DFT results

compound & space group & case & measured & theory & result \\
\hline
monoclinic C₄H₇BrINTe₂ & Cc, monoclinic & pressurized to 3 GPa & - & DFT-HSE06 & lattice constant a 16.78 Å; cell parameter along the b axis 5.906 Å; lattice parameter c 12.13 Å; mass density 3.892 g/cm3; mean nearest-neighbour (NN) spacing 1.456 Å; shortest I–X distance (X in the first shell) 2.732 Å \\
monoclinic InN₈ScY₆ & C2/m, monoclinic & - & - & DFT-r2SCAN & lattice constant a 22.24 Å; cell parameter along the b axis 3.416 Å; lattice parameter c 5.927 Å; mass density 5.965 g/cm3; mean nearest-neighbour (NN) spacing 2.387 Å; conventional-cell β 95.35 ° \\
triclinic C₆H₈N₁₀O₁₀ & P1̄, triclinic & (010) plane strained biaxially by -1.6% & C6H8N10O10 (P-1): a = 6.713, b = 6.77, c = 8.138 Å (173 K, X-ray diffraction, on the paper's own axes) & HSE06+D3 & lattice constant a 6.590 Å; cell parameter along the b axis 6.834 Å; lattice parameter c 8.046 Å; mass density 1.875 g/cm3; mean nearest-neighbour (NN) spacing 1.202 Å; shortest H–X distance (X in the first shell) 1.021 Å \\
monoclinic C₄HN₅ & P2₁/c, monoclinic & uniaxial strain ∥ [100]: +0.5% & C4HN5 (P21/c): a = 6.016, b = 11.217, c = 7.562 Å (single crystal, 200 K, single-crystal X-ray diffraction, on the paper's own axes) & r2SCAN+D3(BJ) & lattice constant a 6.011 Å; cell parameter along the b axis 10.89 Å; lattice parameter c 7.513 Å; mass density 1.613 g/cm3; mean nearest-neighbour (NN) spacing 1.196 Å; shortest H–X distance (X in the first shell) 1.023 Å \\
HfTi3Si4 & Pmmm & -3% uniaxial strain along [100] & - & DFT-r2SCAN & lattice constant a 3.586 Å; cell parameter along the b axis 4.356 Å; lattice parameter c 7.708 Å; mass density 5.993 g/cm3; mean nearest-neighbour (NN) spacing 2.613 Å; shortest Si–X distance (X in the first shell) 2.582 Å \\
monoclinic oxygen & C2/m, monoclinic & pressurized to 6 GPa & O2 (solid, Pm-3n) at ambient pressure: density 1370 kg/m³, or 1.37 g/cm³ (54.36 K, at the triple point) & r2SCAN+D3(BJ) & lattice constant a 7.747 Å; cell parameter along the b axis 5.588 Å; lattice parameter c 3.845 Å; mass density 2.812 g/cm3; volume strain ε_V -16.75 % \\
monoclinic HfMoS₈Sn₂ & C2/m, monoclinic & (001) plane strained biaxially by -0.8% & - & DFT-r2SCAN & lattice constant a 12.50 Å; cell parameter along the b axis 7.356 Å; lattice parameter c 7.076 Å; mass density 4.675 g/cm3; mean nearest-neighbour (NN) spacing 2.480 Å; shortest Hf–X distance (X in the first shell) 2.545 Å \\
monoclinic C₄Ti₂VZr & C2/m, monoclinic & (001) plane strained biaxially by -2.4% & - & DFT-r2SCAN & lattice constant a 10.03 Å; cell parameter along the b axis 3.034 Å; lattice parameter c 5.457 Å; mass density 5.801 g/cm3; mean nearest-neighbour (NN) spacing 2.125 Å; shortest C–X distance (X in the first shell) 2.107 Å \\
orthorhombic BeHg₄S₂Se₃ & Imm2, orthorhombic & - & - & DFT-r2SCAN & lattice constant a 4.058 Å; cell parameter along the b axis 4.101 Å; lattice parameter c 30.50 Å; mass density 7.279 g/cm3; mean nearest-neighbour (NN) spacing 2.513 Å; shortest S–X distance (X in the first shell) 2.253 Å \\
ST12 germanium & - & (001) plane strained biaxially by +0.5% & Ge (γ, tP12, P43212): density 5880 kg/m³ (metastable, decompressed from high pressure); unstrained Ge (γ-Ge, tetragonal, P43212): a = 5.93, c = 6.98 Å (decompressed from β-Ge) & DFT-HSE06 & lattice constant a 5.966 Å; lattice parameter c 7.019 Å; mass density 5.794 g/cm3; mean nearest-neighbour (NN) spacing 2.490 Å; shortest Ge–X distance (X in the first shell) 2.490 Å; maximum first-shell bond length around germanium 2.513 Å \\
Hf2TiNi4Ge4 & Immm & - & - & DFT-r2SCAN & lattice constant a 3.879 Å; cell parameter along the b axis 6.413 Å; lattice parameter c 12.73 Å; mass density 9.753 g/cm3; mean nearest-neighbour (NN) spacing 2.458 Å \\
tetragonal CCoSc & P4₂/mmc, tetragonal & ferromagnetically ordered & - & DFT-PBEsol & lattice constant a 3.531 Å; lattice parameter c 6.041 Å; mass density 5.112 g/cm3; mean nearest-neighbour (NN) spacing 1.951 Å \\
Rb2Cu2STe & Amm2 & - & - & DFT-HSE06 & lattice constant a 5.193 Å; cell parameter along the b axis 5.307 Å; lattice parameter c 15.41 Å; mass density 3.579 g/cm3; mean nearest-neighbour (NN) spacing 2.646 Å \\
tetragonal magnesium hafnate & P4mm, tetragonal & - & - & DFT-r2SCAN & lattice constant a 3.962 Å; lattice parameter c 4.308 Å; mass density 6.158 g/cm3; mean nearest-neighbour (NN) spacing 2.007 Å \\
orthorhombic CeGa & Cmcm, orthorhombic & (001) plane strained biaxially by -1% & CeGa (Cmcm): a = 4.473, b = 11.339, c = 4.201 Å (on the paper's own axes) & DFT-PBEsol & lattice constant a 4.246 Å; cell parameter along the b axis 10.92 Å; lattice parameter c 4.101 Å; mass density 7.332 g/cm3; mean nearest-neighbour (NN) spacing 2.820 Å; shortest Ga–X distance (X in the first shell) 2.572 Å \\
rhombohedral Cr₃O₈Zn₃ & R3̄m, rhombohedral & parallel magnetic moments & - & DFT-PBEsol & lattice constant a 5.883 Å; lattice parameter c 14.40 Å; mass density 5.540 g/cm3; mean nearest-neighbour (NN) spacing 1.963 Å \\
tetragonal Br₂Cl₄K₂Mn & I4/mmm, tetragonal & uniaxial strain ∥ [001]: +1.2% & - & DFT-PBEsol & lattice constant a 6.887 Å; lattice parameter c 9.931 Å; mass density 3.065 g/cm3; mean nearest-neighbour (NN) spacing 2.557 Å; shortest Br–X distance (X in the first shell) 2.438 Å; maximum first-shell bond length around bromine 2.438 Å \\
In3BN2P2 & P3m1 & at 3 GPa & - & DFT-r2SCAN & lattice constant a 3.552 Å; lattice parameter c 12.16 Å; mass density 5.564 g/cm3; mean nearest-neighbour (NN) spacing 2.032 Å; shortest B–X distance (X in the first shell) 1.536 Å; maximum first-shell bond length around boron 1.536 Å \\
tetragonal WZr₈ & I4/mmm, tetragonal & - & - & DFT-r2SCAN & lattice constant a 10.84 Å; lattice parameter c 3.404 Å; mass density 7.592 g/cm3; mean nearest-neighbour (NN) spacing 2.969 Å; shortest Zr–X distance (X in the first shell) 2.887 Å; maximum first-shell bond length around zirconium 3.773 Å \\
monoclinic Co₆IrRh₃Ru₄ & Pm, monoclinic & - & - & DFT-PBEsol & lattice constant a 4.538 Å; cell parameter along the b axis 2.621 Å; lattice parameter c 14.70 Å; mass density 12.02 g/cm3; mean nearest-neighbour (NN) spacing 2.535 Å; conventional-cell β 95.92 ° \\
tetragonal Al₄CoFe₃ & P4/mmm, tetragonal & pressurized to 2 GPa & - & DFT-PBEsol & lattice constant a 2.828 Å; lattice parameter c 11.33 Å; mass density 6.127 g/cm3; mean nearest-neighbour (NN) spacing 2.449 Å; shortest Co–X distance (X in the first shell) 2.451 Å; maximum first-shell bond length around cobalt 2.451 Å \\
tetragonal AgCu₂I₄ & P4̄2m, tetragonal & pressurized to 1 GPa & - & DFT-r2SCAN & lattice constant a 5.935 Å; lattice parameter c 6.209 Å; mass density 5.638 g/cm3; mean nearest-neighbour (NN) spacing 2.602 Å; average distance from the I site to its 3 nearest neighbors 2.637 Å \\
FeSi-type ruthenium monosilicide & P2₁3, cubic & (111) plane strained biaxially by +1.5% & unstrained RuSi (FeSi type (B20), P213): a = 4.73 Å; unstrained RuSi (cubic, T^4, P213): density 8.3 g/cm³ & DFT-HSE06 & lattice constant a 4.717 Å; mass density 8.175 g/cm3; mean nearest-neighbour (NN) spacing 2.372 Å; shortest Si–X distance (X in the first shell) 2.349 Å; maximum first-shell bond length around silicon 2.963 Å \\
trigonal N₂NbTa & P3̄m1, trigonal & - & - & DFT-r2SCAN & lattice constant a 2.920 Å; lattice parameter c 5.868 Å; mass density 11.57 g/cm3; mean nearest-neighbour (NN) spacing 2.224 Å; shortest Nb–X distance (X in the first shell) 2.256 Å; maximum first-shell bond length around niobium 2.256 Å \\
orthorhombic CaO₆Pd₂Sr & Amm2, orthorhombic & - & - & DFT-r2SCAN & lattice constant a 7.511 Å; cell parameter along the b axis 3.139 Å; lattice parameter c 10.01 Å; mass density 6.143 g/cm3; mean nearest-neighbour (NN) spacing 2.093 Å; shortest Pd–X distance (X in the first shell) 1.996 Å \\
rhombohedral CSiTiW & R3m, rhombohedral & (0001) plane strained biaxially by +2.4% & - & DFT-r2SCAN & lattice constant a 3.148 Å; lattice parameter c 18.65 Å; mass density 8.459 g/cm3; mean nearest-neighbour (NN) spacing 2.254 Å; shortest Ti–X distance (X in the first shell) 2.124 Å; maximum first-shell bond length around titanium 2.124 Å \\
LaAsO4 & I41/amd & -2% biaxial strain in the (001) plane & - & DFT-HSE06 & lattice constant a 7.255 Å; lattice parameter c 6.644 Å; mass density 5.277 g/cm3; mean nearest-neighbour (NN) spacing 1.807 Å; shortest La–X distance (X in the first shell) 2.401 Å; maximum first-shell bond length around lanthanum 2.589 Å \\
LaPd4Al3 & C2/m & - & - & DFT-r2SCAN & lattice constant a 7.426 Å; cell parameter along the b axis 4.287 Å; lattice parameter c 9.226 Å; mass density 7.574 g/cm3; mean nearest-neighbour (NN) spacing 2.619 Å; conventional-cell β 105.5 ° \\
rhombohedral InSbSeTe₂ & R3m, rhombohedral & pressurized to 2 GPa & - & r2SCAN+D3(BJ) & lattice constant a 4.141 Å; lattice parameter c 28.80 Å; mass density 6.649 g/cm3; mean nearest-neighbour (NN) spacing 2.898 Å; shortest Te–X distance (X in the first shell) 2.847 Å; maximum first-shell bond length around tellurium 2.942 Å \\
trigonal Pt₂Se₅Ta₂Te₃ & P3m1, trigonal & - & - & rVV10 & lattice constant a 3.770 Å; lattice parameter c 24.21 Å; mass density 8.521 g/cm3; mean nearest-neighbour (NN) spacing 2.671 Å \\
monoclinic MgPb₃S₄ & C2/m, monoclinic & - & - & DFT-HSE06 & lattice constant a 13.57 Å; cell parameter along the b axis 4.077 Å; lattice parameter c 7.192 Å; mass density 6.580 g/cm3; mean nearest-neighbour (NN) spacing 2.734 Å; conventional-cell β 100.9 ° \\
tetragonal FNS & P4̄2₁c, tetragonal & pressurized to 1 GPa & FNS (P-421c) at ambient pressure: a = 9.193, c = 4.299 Å (single crystal, X-ray diffraction); FNS (tetragonal, P-421c) at ambient pressure: density 2.326 g/cm³ (293 K) & r2SCAN+D3(BJ) & lattice constant a 8.915 Å; mass density 2.690 g/cm3; mean nearest-neighbour (NN) spacing 1.574 Å; shortest N–X distance (X in the first shell) 1.540 Å; maximum first-shell bond length around nitrogen 1.645 Å \\